DFT results

Task: estimate the PET-OMAD-S (machine-learned potential) result for ordered In$_{0.5}$Al$_{0.5}$As$_{0.25}$Sb$_{0.75}$ in Pmm2.
Answer: shear modulus (Hill average) 23.74 GPa, Young's modulus (Hill average) 61.24 GPa, Poisson's ratio (Hill average) 0.290, Vickers hardness (empirical estimate) 3.585 GPa, longitudinal speed of sound in a polycrystal 4.004 km/s and transverse speed of sound in a polycrystal 2.179 km/s

Experiment gives NiAl (Pm-3m) a shear modulus of 71.5 GPa (polycrystal, 295 K), a Young's modulus of 206 GPa (B2), a C11 of 212 GPa, a C12 of 143.2 GPa (single crystal), a C44 of 112.1 GPa (B2) and a Poisson's ratio of 0.313 (polycrystal, 295 K).
Q: What does SevenNet-0 (machine-learned potential) give for B2 NiAl in Pm-3m?
A: The shear modulus (Hill average) is 35.28 GPa, the Young's modulus (Hill average) is 99.07 GPa, the elastic constant C11 is 190.4 GPa, the elastic constant C12 is 163.0 GPa, the elastic constant C44 is 65.05 GPa and the Poisson's ratio (Hill average) is 0.404.

Task: estimate the MACE-MPA-0+D3(BJ) (machine-learned potential) result for ScGa$_2$AlO$_6$ in R3.
Answer: shear modulus (Hill average) 89.88 GPa, Young's modulus (Hill average) 233.6 GPa, elastic constant C11 363.9 GPa, elastic constant C12 168.2 GPa, elastic constant C13 111.8 GPa and elastic constant C33 270.1 GPa

As measured, NiO (R-3m) has a shear modulus of 89.5 GPa (trigonal, single crystal, 300 K, Hill average from single-crystal constants, ultrasonic pulse) and a Young's modulus of 231.9 GPa (single crystal, 298 K, Voigt-Reuss-Hill average of measured pseudocubic elastic constants).
Q: What does GGA-PBEsol give for NiO in R-3m?
A: The shear modulus (Hill average) is 77.28 GPa, the Young's modulus (Hill average) is 207.9 GPa, the elastic constant C11 is 324.6 GPa, the elastic constant C12 is 165.7 GPa, the elastic constant C13 is 186.3 GPa and the elastic constant C33 is 288.5 GPa.

Experimentally, ZnO (P63mc) has a shear modulus of 44.2 GPa and a Young's modulus of 123.5 GPa (polycrystal, 298 K).
Task: estimate the DFT-LDA result for B3 zinc oxide.
Answer: shear modulus (Hill average) 42.36 GPa, Young's modulus (Hill average) 117.0 GPa, elastic constant C11 190.2 GPa, elastic constant C12 149.3 GPa and elastic constant C44 68.60 GPa

Q: What does rigid-ion Morse (force field) give for ordered ZnSn$_{0.5}$Si$_{0.5}$O$_3$ in R3?
A: The shear modulus (Hill average) is 95.87 GPa, the Young's modulus (Hill average) is 250.8 GPa, the elastic constant C11 is 372.4 GPa, the elastic constant C12 is 146.9 GPa, the elastic constant C13 is 135.3 GPa and the elastic constant C33 is 378.8 GPa.

Task: estimate the PET-OMAD-S (machine-learned potential) result for WSnSi in Cm.
Answer: shear modulus (Hill average) 118.0 GPa, Young's modulus (Hill average) 288.3 GPa, Poisson's ratio (Hill average) 0.222, longitudinal speed of sound in a polycrystal 5.423 km/s, transverse speed of sound in a polycrystal 3.242 km/s and elastic Debye temperature 421.2 K

Task: estimate the MACE-MPA-0 (machine-learned potential) result for ordered EuSe$_{0.5}$Te$_{0.5}$ in P4/mmm.
Answer: shear modulus (Hill average) 26.21 GPa, Young's modulus (Hill average) 64.69 GPa, elastic constant C11 73.08 GPa, elastic constant C12 35.62 GPa, elastic constant C13 12.15 GPa and elastic constant C33 98.58 GPa